Formula, Symmetry, Case, Method, Remark, Formation energy [eV/atom], measured
Sr5CaSSe3Te2, Cm, -, r2SCAN meta-GGA, -, -2.22, -
Co4AgSe8, F-43m, -, r2SCAN+rVV10, doubtful: it includes the strain energy of another functional's geometry, -0.28, -
CsRbPdSe2, Imm2, -, DFT-LDA, doubtful: it includes the strain energy of another functional's geometry, -0.91, -
RhNi4Cu15, P4/mmm, -, rev-vdW-DF2, doubtful: it includes the strain energy of another functional's geometry, 0.02, -
Mn2SnF6, P-31m, -, r2SCAN+rVV10, doubtful: it includes the strain energy of another functional's geometry, -2.69, -
Pt8Sb, I4/mmm, -, SevenNet-0 (machine-learned potential), -, -0.08, -
Sc3RhAl3Si2, P-62m, -, DFT (PBEsol), -, -0.88, -
Zr4AlN2, Cmcm, -, r2SCAN meta-GGA, -, -1.30, -
WMoS3Se, Pmc21, "sheet, 1 layer", DFT-LDA, doubtful: it includes the strain energy of another functional's geometry, -0.92, -
LaYNi4Sn2, P-6m2, -, vdW-DF2, doubtful: it includes the strain energy of another functional's geometry, -0.38, -
Cd4ZnS4Se, Imm2, -, DFT (PBEsol), -, -0.65, -
PdFe3CuNi2, P1, -, MACE-MPA-0 (machine-learned potential), -, 0.01, -
Ba2Ti13O22, Cmce, -, BEEF-vdW, -, -3.01, -
ZrPd2In, P4/mmm, -, HSE06 hybrid DFT, doubtful: it includes the strain energy of another functional's geometry, -0.79, -
NaMg2AlS4, I-42m, -, r2SCAN+rVV10, -, -1.57, -
Au3Cu, P6_3/mmc, -, r2SCAN meta-GGA, -, -0.02, Au3Cu (phase not stated): formation enthalpy = -16.1 kJ/mol (298 K)
RuSn4, Ccce, -, DFT (PBEsol), -, -0.12, -
Ti5Co, P6_3/mmc, -, DFT (PBEsol), -, -0.11, -
Mg2CoSn, P6_3/mmc, -, SevenNet-0 (machine-learned potential), -, -0.09, -
RhPdZnAl, P4mm, -, DFT-LDA, doubtful: it includes the strain energy of another functional's geometry, -0.79, -
PoGa2Se4, I4/m, -, DFT-LDA, doubtful: it includes the strain energy of another functional's geometry, -0.44, -
Pd5Ag2Cu2Sn3, Imm2, -, PET-MAD-S 1.6 (machine-learned potential), -, -0.25, -
Ca3InN3, Cmcm, -, HSE06 hybrid DFT, -, -0.54, -
MgAgLa4HgSn, Pmmm, -, DFT (PBEsol), -, -0.41, -
Sr4Ca3Zn2, C2/m, -, SevenNet-l3i5 (machine-learned potential), doubtful: it relaxed to a cell whose proportions differ from the given one's by over 8%, -0.10, -
Pt3AuPd2Cu6, I4mm, -, DFT (PBEsol), -, -0.11, -
ordered Mg0.5Cd0.5S0.5Se0.5, Cm, -, r2SCAN meta-GGA, -, -1.17, -
SnGe5, P2_1/m, -, PET-OMAD-S (machine-learned potential), -, 0.03, -
HfPd3, R-3m, -, r2SCAN+D3(BJ), -, -0.88, "HfPd3 (P63/mmc): formation enthalpy = -354 kJ/mol (powder, direct synthesis calorimetry)"
ordered MgPd5Al0.5Ga1.5, Amm2, -, SG4, -, -0.67, -
CaAu4P2, P4_2/mnm, -, HSE06 hybrid DFT, doubtful: it includes the strain energy of another functional's geometry, -0.31, -
ordered InSe0.5S0.5, P-6m2, -, SevenNet-l3i5+D3(BJ) (machine-learned potential), -, -0.54, -